Computed values

## beta-tellurium(VI) oxide, (0001) in-plane biaxial strain of -3%
DFT (PBEsol) results
lattice constant a: 4.816 Å
lattice constant c: 13.39 Å
density: 6.502 g/cm³
mean distance to the nearest neighbour: 1.930 Å
shortest distance from Te to its first shell of neighbours: 1.930 Å
longest distance from Te to its first shell of neighbours: 1.930 Å
experiment: unstrained TeO3 (R-3c): a = 4.908, c = 13.061 Å (diffraction), density 5.08 g/cm³ (288 to 298 K)

## V3Fe2PbO8 in Ama2
PBE+U results
lattice constant a: 6.813 Å
lattice constant b: 10.73 Å
lattice constant c: 11.83 Å

## MgZnCl4 in P-4m2, -2% uniaxial strain along [110]
r2SCAN+D3(BJ) results
lattice constant a: 3.744 Å
lattice constant c: 10.48 Å
density: 2.617 g/cm³
mean distance to the nearest neighbour: 2.306 Å
shortest distance from Zn to its first shell of neighbours: 2.283 Å
longest distance from Zn to its first shell of neighbours: 2.283 Å

## monoclinic ordered Ba0.5Sr0.5Si2 in No. 10, (010) in-plane biaxial strain of -0.75%
DFT (PBEsol) results
lattice constant a: 5.091 Å
lattice constant b: 4.025 Å
lattice constant c: 6.893 Å
density: 3.965 g/cm³
mean distance to the nearest neighbour: 2.651 Å
shortest distance from Ba to its first shell of neighbours: 3.170 Å